Computed values

Within r²SCAN+U, triclinic Cu16La15O48Sn (P1) is found to have an enthalpy of formation of -2.2 eV atom⁻¹.
a monoclinic Ge4Hf4Ni(112) slab (C2/m) (without spin polarization) was studied in DFT-r2SCAN, where its vacuum work function equals 4.3 eV.
tetragonal Ga2GeMgN4 (I-42m) was studied in DFT-r2SCAN, where its calculated energy gap equals 2.6 eV.
Within r²SCAN+rVV10, tetragonal SeTa2 (P4/nmm) is found to have a calculated density of 12.92 g/cm^3, a ΔE vs. competing phases of -6 meV atom⁻¹, a cohesive energy of 6.93 eV atom⁻¹ and a total DOS at the Fermi energy of 0.63 per eV per atom.
Within RPBE, a tetragonal HfPbPd6(112) slab (P4/mmm) is found to have a RPBE-calculated hydrogen adsorption energy ΔE_H* of -0.49 eV, a RPBE-calculated sulfur adsorption energy ΔE_S* of -1.61 eV and a RPBE adsorption energy difference E_ads(H) − E_ads(S) of 1.12 eV.
an orthorhombic Ga2HfTa3(010) slab (Fmm2) was studied in DFT-r2SCAN, where its specific surface energy equals 2.9 J m⁻².
Within DFT-r2SCAN, L10 MnIr (P4/mmm) is found to have a rigidity modulus of 151 GPa and a Young's modulus of elasticity of 370 GPa.
Y2Rh9B6 (P6/mmm) was studied in DFT-r2SCAN, where its net magnetization equals 0.0 μB per atom.
Cs2SrCl4 (I4/mmm) was studied in DFT-r2SCAN, where its calculated density equals 2.97 g/cm^3, its ΔE vs. competing phases equals 16 meV atom⁻¹ and its cohesive energy equals 3.70 eV atom⁻¹.
Within r²SCAN+D4, 1T-MoS2 (P-3m1) is found to have a rigidity modulus of 37 GPa and a Young's modulus of elasticity of 88 GPa. Experiment gives MoS2 (phase not stated) a Young's modulus of 270 GPa (2D material).
Within DFT-r2SCAN, cubic GaMo26 (Im-3m) (without spin polarization) is found to have an average volume per atom of 16 Å^3/atom.
The point defect Be_i in tetragonal CdTe2Zn (I-42d) was studied in r²SCAN+rVV10, where its relaxation volume of one Be interstitial equals 17.9 Å³ and its change in total magnetization of the cell upon insertion of one Be atom equals 0.00 μB.
Within r²SCAN+rVV10, Tl2Cu2ZrTe4 (C222) is found to have a K0 of 33 GPa.
The (001) surface of Y4In2O (P21/m) was studied in r²SCAN+rVV10, where its specific surface energy equals 1.2 J m⁻².
Sb at infinite dilution in orthorhombic Ge5Y3 was studied in DFT-r2SCAN, where its antimony heat of solution equals 0.17 eV, its solution enthalpy ΔH_sol of Sb at the solid solubility limit equals 0.91 eV and its Sb solute misfit volume ΔV equals 9.2 Å³.
Within DFT-r2SCAN, a trigonal Au6Ca2Sb(21-30) slab (P-3) is found to have a specific surface energy of 0.7 J m⁻².
CaCuSb (P63/mmc) was studied in r²SCAN+rVV10, where its enthalpy of formation equals -0.8 eV atom⁻¹.
CaSnO3 (Cmcm) was studied in DFT-r2SCAN, where its calculated energy gap equals 3.3 eV. Experiment gives CaSnO3 (Pnma) a band gap of 4.6 eV (powder, diffuse reflectance).
CaLa2Se4 (I-42d) was studied in DFT-HSE06, where its calculated energy gap equals 2.6 eV.
pilsenite (Bi4Te3) was studied in r²SCAN+rVV10, where its K0 equals 37 GPa.
orthorhombic Ag6MgZn6 (Immm) was studied in DFT-r2SCAN, where its calculated energy gap equals 0.0 eV.
Ga4SnSb2Te (I-42m) was studied in derived from HSE06, and from the study of doping limits (r²SCAN+rVV10, against HSE06's band edges), where its energy span from the hole-doping limit to the electron-doping limit equals 0.21 eV.
Within r²SCAN+rVV10, orthorhombic Ag2GeSTe2 (Cmc2_1) is found to have an enthalpy of formation of -0.1 eV atom⁻¹.
tetragonal CdRb2SnTe4 (I-42m) was studied in DD-r²SCANH with spin-orbit coupling, where its excess of the smallest direct bandgap over the fundamental bandgap at the DD-r2SCANH level equals 0.48 eV.
Within r²SCAN+rVV10, tetragonal AsErOZn (P4/nmm) is found to have an enthalpy of formation of -2.1 eV atom⁻¹.
an orthorhombic HfN4Ti2(023) slab (Cmcm) was studied in DFT-PBEsol, where its vacuum work function equals 5.7 eV.
Within DFT-r2SCAN, a tetragonal Ga2Mn5Si(116) slab (I4/mmm) is found to have a vacuum work function of 4.4 eV.
orthorhombic PdTa4 (Fmmm) was studied in DFT-r2SCAN, where its rigidity modulus equals 55 GPa and its Young's modulus of elasticity equals 151 GPa.
Within DFT-HSE06, orthorhombic CaGa4O8Sr (Imm2) is found to have a calculated energy gap of 4.8 eV.
Within DFT-HSE06, Ag2BeSnSe4 (I-4) is found to have a calculated energy gap of 1.4 eV.
Within r²SCANh, triclinic Cd7Ga8MgP8S8 (P1) is found to have an enthalpy of formation of -0.7 eV atom⁻¹.
hexagonal Sb3Sr5 (P6_3/mcm) was studied in DFT-r2SCAN, where its rigidity modulus equals 21 GPa and its Young's modulus of elasticity equals 51 GPa.